Simulation summary

crystal	symmetry	system	experimental value	theory	remark	result
(100) orthorhombic BAl2P2As surface	Imm2	3.7 Å film	-	PBE+D3(BJ)	-	computed smallest direct gap 1.942 eV
(110) tetragonal AlCo2Nb surface	P4/mmm	4.0 Å film	-	DFT-r2SCAN	-	computed band gap 0.00 eV
(10-10) hexagonal SiC surface	P63/mmc	4.9 Å film	-	DFT-PBEsol	-	mean distance to the nearest neighbour 1.971 Å; distance between the film's outermost nuclei 3.876 Å; shortest distance between two atoms 1.959 Å
AlPb	C2/m	(100) surface, 5.3 Å film	-	DFT-PBE	doubtful: it includes the strain energy of another functional's geometry	surface energy 0.34 J/m²
monoclinic Sb3GaSe4Te2	Cm	-	-	rev-vdW-DF2	-	volume 27.8 Å³ per atom
tetragonal Cu2BrCl	P-4m2	-	-	DFT-r2SCAN	-	elastic Debye temperature 181.6 K
N-phase NbNaO3	-	-	NbNaO3 (Pbcm): smallest direct gap = 4.45 eV (295 K, spectroscopic ellipsometry)	GLLB-SC	-	computed smallest direct gap 5.069 eV
r-BN	R3m	sheet, 1 layer	-	non-SCC DFTB+LJ (tight binding)	-	mean electron mass 0.53 electron masses